Task: estimate the r2SCAN meta-GGA result for ScBiAl<sub>2</sub>O<sub>6</sub> (space group P4/mmm).
Answer: density ρ 6.697 g/cm3, mean nearest-neighbour distance 1.991 Å, a-axis length 5.221 Å, length of lattice vector c 3.674 Å and average of the 12 shortest interatomic distances from the Sc site 2.580 Å

Experiment gives Ni (Fm-3m) a volume of 10.94 Å³/atom (diffraction).
Task: estimate the optB86b-vdW result for Ni (space group Fm-3m).
Answer: mean atomic volume 10.6 Å^3/atom

Q: What does DFT (PBEsol) give for TiCoCuPt (space group P4mm)?
A: The formation energy from the elements is -0.28 eV per atom.

Q: What does HSE06 hybrid DFT give for cubic BSb?
A: The theoretical direct gap E<sub>g</sub>,dir is 3.676 eV.

Q: What does MACE-MPA-0 (machine-learned potential) give for La<sub>4</sub>Zr<sub>3</sub>O<sub>12</sub> (space group R-3) (+1.5% shear strain between [11-20] and [0001])?
A: The strain energy is 0.700 meV/atom and the σ<sub>shear</sub> is 1.060 GPa.

Experimentally, CoFe (Pm-3m) has a volume of 11.66 Å³/atom (diffraction).
Q: What does MACE-MPA-0 (machine-learned potential) give for CoFe (space group Amm2)?
A: The mean atomic volume is 11.6 Å^3/atom.

Q: What does AM05 give for Mg<sub>10</sub>GeBi (space group C2)?
A: The mean atomic volume is 22.4 Å^3/atom.

Q: What does PET-OMAD-S (machine-learned potential) give for CuAu-ordered Al<sub>0.5</sub>Ga<sub>0.5</sub>As?
A: The mean atomic volume is 22.8 Å^3/atom.

In the lab, unstrained TaGa3 (I4/mmm) shows a = 3.79, c = 8.94 Å (diffraction).
Q: What does DFT (PBEsol) give for D022 TaGa<sub>3</sub> (+2% biaxial strain in the (001) plane)?
A: The a-axis length is 3.868 Å, the length of lattice vector c is 8.567 Å, the density ρ is 10.11 g/cm3, the mean nearest-neighbour distance is 2.735 Å, the min. Ga–1NN distance is 2.735 Å and the maximum distance from Ga to its first-shell neighbors is 2.886 Å.

Q: What does DFT (PBE) give for ordered Hf<sub>0.5</sub>Zr<sub>0.5</sub>Si<sub>0.5</sub>Ge<sub>0.5</sub>O<sub>4</sub> (space group Cm)?
A: The formation energy from the elements is -2.68 eV per atom.

Q: What does HSE06 hybrid DFT give for CuInC<sub>2</sub>O<sub>6</sub> (space group R-3) (at 3 GPa)?
A: The theoretical band-gap energy is 2.10 eV.

Task: estimate the r²SCAN+D3(BJ) result for Hf4ZrSe10 (space group P-3m1) (-1.6% biaxial strain in the (0001) plane).
Answer: strain energy 6.337 meV/atom and average in-plane stress (tensile positive) -2.513 GPa

Q: What does DFT (PBE) give for Cs<sub>2</sub>LiBiCl<sub>6</sub> (space group P4/mmm)?
A: The mean atomic volume is 33.3 Å^3/atom.

Task: estimate the DFT-LDA result for a sheet of VWSe4 (+4% biaxial strain in its plane).
Answer: work function Φ 5.72 eV

Q: What does PBE0@PBE give for ordered Cd<sub>1.5</sub>Zn<sub>0.5</sub>SnO<sub>4</sub> (space group Pm)?
A: The theoretical band-gap energy is 2.77 eV.

Q: What does PET-OMAD-S (machine-learned potential) give for ordered Hf<sub>0.5</sub>Ti<sub>0.5</sub>N (space group P4/mmm) (+2% biaxial strain in the (001) plane, other dimensions held) (remark: without LO-TO splitting)?
A: The maximum zone-center phonon frequency (no LO-TO splitting) is 563 1/cm.

Q: What does PET-OMat-S (machine-learned potential) give for Rh2CoNiAl4 (space group P4/mmm)?
A: The elastic stiffness c44 is 115.0 GPa and the Poisson's ratio (Voigt–Reuss–Hill average) is 0.350.

As measured, NbN (phase not stated) has a formation enthalpy of -59 kcal/mol (298 K).
Task: estimate the PET-OMat-S (machine-learned potential) result for WC-type NbN.
Answer: formation energy from the elements -1.15 eV per atom

Q: What does vdW-DF give for V<sub>2</sub>PBr (space group Amm2) (at 10 GPa)?
A: The average DOS within approximately ±0.4 eV of the Fermi level is 0.924 states/eV per atom and the largest atomic spin magnetic moment is 0.935 Bohr magnetons.

Q: What does DFT (PBEsol) give for In4AlP2Sb3 (space group R3m) (+0.75% biaxial strain in the (0001) plane)?
A: The theoretical band-gap energy is 0.00 eV.

Q: What does DFT (PBE) give for LiAg<sub>2</sub> (space group Fd-3m) (+2% biaxial strain in the (001) plane)?
A: The mean atomic volume is 20.1 Å^3/atom.

Measurements on FeF2 (P42/mnm) find a density of 4.28 g/cm³ (rutile) and a = 4.695, c = 3.31 Å (rutile).
Task: estimate the DFT (PBEsol) result for FeF<sub>2</sub> (space group P4<sub>2</sub>/mnm).
Answer: density ρ 4.394 g/cm3, mean nearest-neighbour distance 1.970 Å, a-axis length 4.633 Å, length of lattice vector c 3.304 Å and average of the 6 shortest interatomic distances from the Fe site 2.061 Å

Task: estimate the HSE06 hybrid DFT result for SnSi<sub>5</sub>Ge<sub>6</sub> (space group Pm) (+3.6% shear strain between [010] and [100]).
Answer: theoretical band-gap energy 0.67 eV

Task: estimate the r2SCAN meta-GGA result for GeHf2O6 (space group C222).
Answer: density ρ 4.475 g/cm3, mean nearest-neighbour distance 1.824 Å, a-axis length 6.003 Å, lattice constant b 10.03 Å, length of lattice vector c 6.479 Å and average of the 4 shortest interatomic distances from the Hf site 1.931 Å

As measured, unstrained Sb (amorphous) has a band gap of 0.1 eV.
Task: estimate the MS2 result for rhombohedral Sb (space group R-3m) (+1% uniaxial strain along [11-20], other dimensions held).
Answer: theoretical band-gap energy 0.00 eV

Q: What does MACE-MPA-0 (machine-learned potential) give for Fe<sub>2</sub>Co<sub>2</sub>PtNi (space group P4mm) (remark: without LO-TO splitting)?
A: The maximum zone-center phonon frequency (no LO-TO splitting) is 239 1/cm.

As measured, unstrained AgIn2 (I4/mcm) has a volume of 22.17 Å³/atom (diffraction).
Task: estimate the r2SCAN meta-GGA result for φ-AgIn2 (space group I4/mcm) (+0.8% biaxial strain in the (001) plane).
Answer: mean atomic volume 22.6 Å^3/atom

Task: estimate the DFT (PBEsol) result for Li<sub>2</sub>CaGeO<sub>4</sub> (space group I-42m) (-1.5% biaxial strain in the (001) plane).
Answer: lowest zone-center optical phonon frequency (negative if imaginary) 180.0 1/cm and relative permittivity ε<sub>r</sub> (electronic contribution, averaged over directions) 3.354

Task: estimate the DFT (PBEsol) result for Ti4IrCu3 (space group P4/mmm).
Answer: mean atomic volume 14.1 Å^3/atom

Task: estimate the MACE-MPA-0 (machine-learned potential) result for CrMo2N3 (space group P-3m1).
Answer: bulk modulus 412 GPa

Task: estimate the SevenNet-l3i5 (machine-learned potential) result for Ag<sub>2</sub>PdSn (space group Pm) (+1% biaxial strain in the (001) plane).
Answer: mean atomic volume 18.4 Å^3/atom

Q: What does PW91 give for AgCu<sub>2</sub>Sn (space group Amm2)?
A: The average DOS within approximately ±0.2 eV of the Fermi level is 0.258 states/eV per atom.